Calculated properties

[r²SCAN] beta-SrBr2 [Fm-3m]: length of lattice vector a = 7.407 Å, theoretical density = 4.044 g cm⁻³, mean nearest-neighbor separation = 3.207 Å, Br–neighbour distance averaged over the 4 closest atoms = 3.207 Å [observed: SrBr2 (P4/n): density 4.21 g/cm³]
[r²SCAN] BaCaAg2Te2F2 [#99], under 2 GPa pressure: length of lattice vector a = 4.299 Å, lattice constant c = 9.612 Å, theoretical density = 6.416 g cm⁻³, mean nearest-neighbor separation = 2.669 Å, smallest first-neighbour distance of fluorine = 2.415 Å, distance from fluorine to the furthest atom in its first coordination sphere = 2.642 Å
[r²SCAN] Ta2MoCN2 [Pm]: length of lattice vector a = 5.167 Å, lattice parameter b = 2.887 Å, lattice constant c = 5.224 Å, theoretical density = 12.18 g cm⁻³, mean nearest-neighbor separation = 2.069 Å, β (conventional cell) = 119.4 deg
[GGA-PBEsol] SrLuO4 [#8] (remark: doubtful): length of lattice vector a = 6.744 Å
[r²SCAN] GaAlPSb [#115], under 3 GPa pressure: length of lattice vector a = 4.048 Å, lattice constant c = 11.48 Å, theoretical density = 4.401 g cm⁻³, mean nearest-neighbor separation = 2.436 Å, smallest first-neighbour distance of antimony = 2.570 Å, distance from antimony to the furthest atom in its first coordination sphere = 2.586 Å
[r²SCAN] PdPt5Cu2 [I4/mmm]: length of lattice vector a = 5.457 Å, lattice constant c = 7.716 Å, theoretical density = 17.47 g cm⁻³, mean nearest-neighbor separation = 2.728 Å
[HSE] CdZnTe2 [Pmm2], -2% biaxial strain in the (001) plane: length of lattice vector a = 4.389 Å, lattice parameter b = 4.389 Å, lattice constant c = 19.63 Å, theoretical density = 5.704 g cm⁻³, mean nearest-neighbor separation = 2.713 Å, smallest first-neighbour distance of tellurium = 2.664 Å
[HSE] MgCd2HgTe4 [#111], under 3 GPa pressure: length of lattice vector a = 6.388 Å, lattice constant c = 6.412 Å, theoretical density = 6.094 g cm⁻³, mean nearest-neighbor separation = 2.752 Å, smallest first-neighbour distance of magnesium = 2.733 Å, distance from magnesium to the furthest atom in its first coordination sphere = 2.733 Å
[r²SCAN] famatinite-type Cu3SbSe4: length of lattice vector a = 5.663 Å, lattice constant c = 11.29 Å, theoretical density = 5.761 g cm⁻³, mean nearest-neighbor separation = 2.426 Å, Cu–neighbour distance averaged over the 4 closest atoms = 2.401 Å [observed: a = 5.654 Å, density 6 g/cm³ (298 K, pycnometric)]
[r2SCAN+rVV10] PbBrI [#11]: length of lattice vector a = 7.367 Å, lattice parameter b = 4.481 Å, lattice constant c = 7.753 Å, theoretical density = 5.802 g cm⁻³, mean nearest-neighbor separation = 3.105 Å, I–neighbour distance averaged over the 3 closest atoms = 3.223 Å
[r²SCAN] Sn2Si3C4Ge [R3m]: length of lattice vector a = 3.417 Å, lattice constant c = 42.99 Å, theoretical density = 5.068 g cm⁻³, mean nearest-neighbor separation = 2.011 Å, smallest first-neighbour distance of tin = 2.130 Å, distance from tin to the furthest atom in its first coordination sphere = 2.224 Å
[r²SCAN] ScPdCuGe2 [I-4m2], -2.4% biaxial strain in the (001) plane: length of lattice vector a = 3.841 Å, lattice constant c = 10.85 Å, theoretical density = 7.474 g cm⁻³, mean nearest-neighbor separation = 2.521 Å, smallest first-neighbour distance of germanium = 2.368 Å, distance from germanium to the furthest atom in its first coordination sphere = 2.454 Å